KTiSi₂O₆ (C2/c, no. 15) by r2SCAN+U => computed lowest direct bandgap 2.07 eV
Sr₂LaAl₂NbO₉ (P3̄m1, no. 164) by hybrid DFT (HSE06) => computed lowest direct bandgap 4.56 eV
LiAg₃O₂ (Ibam, no. 72) by hybrid DFT (HSE06) => computed lowest direct bandgap 1.84 eV
BaSiN₂ (C2/c, no. 15) by hybrid DFT (HSE06) => computed lowest direct bandgap 3.70 eV; vs experiment: BaSiN2 (Cmce): optical gap = 4.1 eV (roughly, at an unstated temperature)
δ-Ta₂O₅ (P6/mmm, no. 191) by hybrid DFT (HSE06) => computed lowest direct bandgap 3.05 eV; vs experiment: Ta2O5 (Amm2): band gap = 4.0 eV (powder, diffuse reflectance)
PbHgCl₄ (I4₁/a, no. 88) by HSE06+D3 => computed lowest direct bandgap 4.19 eV, crystal density 5.67 g/cm³, formation energy ΔEcp relative to the most competing phases 23 meV/atom
Ba₄S₃I₂ (C2/m, no. 12) by r2SCAN+rVV10 => computed lowest direct bandgap 2.93 eV
BiGeSbO6 (P312) by hybrid DFT (HSE06) => computed lowest direct bandgap 4.23 eV, crystal density 7.26 g/cm³, formation energy ΔEcp relative to the most competing phases -8 meV/atom
Na₂BaAs₂ (I4/mmm, no. 139) by HSEsol => computed lowest direct bandgap 0.43 eV, crystal density 4.20 g/cm³, formation energy ΔEcp relative to the most competing phases 17 meV/atom
Ba4O(IO6)(OH) (Amm2) by hybrid DFT (HSE06) => computed lowest direct bandgap 2.82 eV
Au₂SiS₄ (C2/m, no. 12) by r2SCAN+rVV10 => computed lowest direct bandgap 0.83 eV
K₂NaPuF₆ (Fm3̄m, no. 225) by hybrid DFT (HSE06) => computed lowest direct bandgap 3.25 eV
LuO(OH) (Pca2₁, no. 29) by hybrid DFT (HSE06) => computed lowest direct bandgap 6.12 eV, crystal density 8.48 g/cm³, formation energy ΔEcp relative to the most competing phases 24 meV/atom
InBr (Fm3̄m, no. 225) by hybrid DFT (HSE06) => computed lowest direct bandgap 1.77 eV; vs experiment: InBr (Cmcm): smallest direct gap = 2.33 eV (2 K, polarised reflection)
K₂S₂O₇ (C2, no. 5) by hybrid DFT (HSE06) => computed lowest direct bandgap 7.07 eV, crystal density 2.01 g/cm³; vs experiment: K2S2O7 (C2/c): density = 2.512 g/cm³ (298 K)
PbSnTe₂ (R3̄m, no. 166) by DFT (r2SCAN) => computed lowest direct bandgap 0.61 eV
RbLiAl₂Se₄ (Cc, no. 9) by PBE0 => computed lowest direct bandgap 4.54 eV, crystal density 3.48 g/cm³
LiYSe₂ (R3̄m, no. 166) by hybrid DFT (HSE06) => computed lowest direct bandgap 3.64 eV, crystal density 4.58 g/cm³, formation energy ΔEcp relative to the most competing phases -45 meV/atom
Cs₅AuSn₄ (P4/n, no. 85) by hybrid DFT (HSE06) => computed lowest direct bandgap 1.15 eV
K₂PdF₄ (P4/mmm, no. 123) by hybrid DFT (HSE06) => computed lowest direct bandgap 3.57 eV
La₂Ni₂O₅ (P4/mmm, no. 123) by DFT (r2SCAN) => computed lowest direct bandgap 0.55 eV
LuCuTe2 (P3m1) by hybrid DFT (HSE06) => computed lowest direct bandgap 2.15 eV
NaEu2ReH6 (Fm-3m) by DFT (r2SCAN) => computed lowest direct bandgap 0.55 eV
Cs₂InBi (I4₁cd, no. 110) by hybrid DFT (HSE06) => computed lowest direct bandgap 0.87 eV
thortveitite-type Mn₂P₂O₇ by hybrid DFT (HSE06) => computed lowest direct bandgap 5.36 eV
GeH₄ (I4₁, no. 80) by r2SCAN+rVV10 => computed lowest direct bandgap 1.62 eV
CsPaS₃ (Pnma, no. 62) by hybrid DFT (HSE06) => computed lowest direct bandgap 2.82 eV
SrAl₂Se₂S₂ (C2, no. 5) by hybrid DFT (HSE06) => computed lowest direct bandgap 4.49 eV, crystal density 3.40 g/cm³
CsPbCl₃ (Fddd, no. 70) by hybrid DFT (HSE06) => computed lowest direct bandgap 4.61 eV
AgInOCl2 (Cmcm) by hybrid DFT (HSE06) => computed lowest direct bandgap 2.68 eV
KMnO₂ (Pmmn, no. 59) by hybrid DFT (HSE06) => computed lowest direct bandgap 4.08 eV, crystal density 3.93 g/cm³
TlRhSn₂S₆ (C2/m, no. 12) by hybrid DFT (HSE06) => computed lowest direct bandgap 1.85 eV